Computed values

Crystal  Symmetry  Case  Functional  Remark  Result  measured
ordered Si1.5Ge1.5N4  Pm  -  PBE+D3(BJ)  doubtful: it includes the strain energy of another functional's geometry  alloy formation enthalpy from the P63/m parent compounds Si3N4 and Ge3N4 15.40 meV/atom  -
Al3NAs2  I-4m2  -  PET-OMAD-S (machine-learned potential)  -  E_form -0.50 eV per atom  -
CdZnO2  P3m1  (11-20) surface, 5.1 Å film  PBEsol  -  electron affinity χ 4.71 eV  -
HfSnSi2O8  I-4  -  MACE-MPA-0 (machine-learned potential)  -  average volume per atom 10.0 Å3/atom  -
YScAl2N4  R-3m  -  PBEsol  -  compression modulus 214 GPa  -
ordered Mg0.5Cd0.5S0.5Se0.5 (11-20)  P3m1  6.3 Å film  PBE  doubtful: it includes the strain energy of another functional's geometry  surface energy 0.39 J m⁻²  -
AlB3N4  -  ultrathin sheet  PBE+D3(BJ)  -  ionization energy 5.58 eV  -
ordered Ge0.5Si0.5O2 (001)  P2_1/c  4.7 Å film  SCAN  -  ionization energy 7.74 eV  -
In3PSb2 (11-20)  P3m1  6.7 Å film  PBE  -  ionization energy 4.68 eV  -
ordered Ga0.5Al1.5O3  R3  neutral gallium vacancy, 40-atom cell  LDA  -  net magnetic moment of the simulation cell (spin only) 3 μB; highest spin moment of any atom 0.377 μB  -
CuPt-ordered Ga2AsSb  R3m  Ge substituting for As, 1 in 7  r²SCAN  -  substitution energy E_sub 0.97 eV  -
AlN  -  ultrathin sheet  PBE  -  average in-plane Young's modulus of the sheet 114.1 N/m  -
IrNiSi2 (110)  Pmm2  8.9 Å film  LDA  doubtful: it includes the strain energy of another functional's geometry  surface energy 1.63 J m⁻²  -
CdZn2S2Se (100)  I-4m2  4.0 Å film  PBEsol  -  surface energy 0.37 J m⁻²  -
Re  P6_3/mmc  -  LDA  -  mean density of states in a window of roughly ±0.4 eV centred on EF 0.740 states/eV per atom  -
lonsdaleite Ge (11-20)  -  6.0 Å film, hydrogen-capped  PW91  -  electron affinity χ 3.01 eV  -
InN  F-43m  -  PET-MAD-S 1.6 (machine-learned potential)  -  average volume per atom 15.6 Å3/atom  InN (P63mc): volume 15.39 Å³/atom (diffraction)
rutile SnO2 (001)  -  4.9 Å film  PBE  -  surface energy 1.93 J m⁻²  -
Sc2ZnPb (110)  P4/mmm  9.8 Å film  PBEsol  -  mean density of states in a window of roughly ±0.2 eV centred on EF 1.100 states/eV per atom  -
Fe  Fm-3m  -  PET-OMat-S (machine-learned potential)  -  average volume per atom 10.3 Å3/atom  volume 11.58 Å³/atom (diffraction)
B2PAs  P-4m2  neutral B vacancy, 32-atom cell  r²SCAN  doubtful: the moment doesn't fit the electron count, so bands are partly filled on this k-mesh  calculated width of the largest electronic gap close to EF 0.461 eV; calculated energy gap between occupied and unoccupied states 0.000 eV  -
Cd4Zn3HgSe8  Cm  -  HSE06  -  calculated band gap 1.39 eV  -
CdCl2  -  antimony at the cadmium position in a sheet, 25% Sb  LAK  -  net magnetic moment of the simulation cell (spin only) 1 μB; highest spin moment of any atom 0.375 μB  -
B19 MoIr (001)  -  9.7 Å film  PBE  -  work function 5.04 eV  -
ordered W0.5Mo0.5O3  P4cc  -  PBEsol  -  lattice parameter along the a axis 5.199 Å; cell parameter along the c axis 7.975 Å  -
TiMoSe4  P-6m2  neutral titanium vacancy, 24-atom cell  LDA  doubtful  mean density of states in a window of roughly ±0.4 eV centred on EF 0.271 states/eV per atom  -
RhCoNi3  Imm2  -  MACE-MPA-0 (machine-learned potential)  -  E_form 0.03 eV per atom  -
L12 Ni3Pd (111)  -  4.2 Å film  PBE  -  average distance from each atom to its closest neighbor 2.476 Å; distance between the top and bottom atomic planes of the slab 2.344 Å; min. internuclear distance 2.440 Å  -
Si5CGe4  R3m  (11-20) surface, 3.8 Å film  r²SCAN  -  ionization energy 5.25 eV  -
Hf3ZrN4  P4/mmm  C substituting for N (next to 2 Hf and 4 Zr), 1 in 16  PBEsol  -  substitution energy E_sub 1.68 eV  -
BiSbO4 (010)  Cmmm  7.4 Å film  PBE  -  calculated lowest direct bandgap 2.095 eV  -
rock-salt RbCl  Fm-3m  neutral chlorine vacancy, 32-atom cell  AM05  -  highest spin moment of any atom 0.136 μB  -